{"formula": "HoMnO3", "sg": "P63cm", "xc": "HSE06", "compression modulus [GPa]": 174}
{"formula": "huntite-type yttrium aluminium borate", "xc": "HSE06", "compression modulus [GPa]": 204}
{"formula": "PrFe4P12", "sg": "Im-3", "xc": "PBE+U", "compression modulus [GPa]": 140}
{"formula": "orthorhombic BeSiN2", "sg": "Pna21", "xc": "r2SCAN", "compression modulus [GPa]": 236}
{"formula": "zincblende gallium monoarsenide", "xc": "OFR2", "compression modulus [GPa]": 74, "experiment": "bulk modulus = 74.8 GPa (zincblende)"}
{"formula": "spinel manganous ferrite", "sg": "Fd-3m, #227", "xc": "optB88-vdW", "compression modulus [GPa]": 158, "experiment": "bulk modulus = 185 GPa (spinel)"}
{"formula": "zinc-blende InSb", "sg": "F-43m", "xc": "r²SCAN+rVV10", "compression modulus [GPa]": 46, "experiment": "bulk modulus = 47.4 GPa (zincblende)"}
{"formula": "monoclinic zinc tungsten oxide", "xc": "PBE+U", "compression modulus [GPa]": 135, "experiment": "bulk modulus = 145 GPa (wolframite, powder, high-pressure x-ray diffraction)"}
{"formula": "dimanganese silicate olivine", "xc": "PBEsol, Reuss's bound at 300 K, on the crystal relaxed again in that", "compression modulus [GPa]": 118, "experiment": "bulk modulus = 128.8 GPa (ultrasonic resonance)"}
{"formula": "RhAs₃ (rhodium triarsenide)", "sg": "Im-3, #204", "xc": "PET-MAD, Reuss's bound at 300 K, on a structure that the potential relaxed and DFT didn't", "compression modulus [GPa]": 116, "experiment": "bulk modulus = 130 GPa (skutterudite)"}
{"formula": "Ti₂GeC MAX phase", "case": "using the r²SCAN-relaxed structure", "xc": "RPA", "compression modulus [GPa]": 165, "experiment": "bulk modulus = 211 GPa (298 K, compression)"}
{"formula": "CdI2-type cobalt dibromide", "xc": "optB88-vdW", "compression modulus [GPa]": 26, "experiment": "bulk modulus = 24.9 GPa"}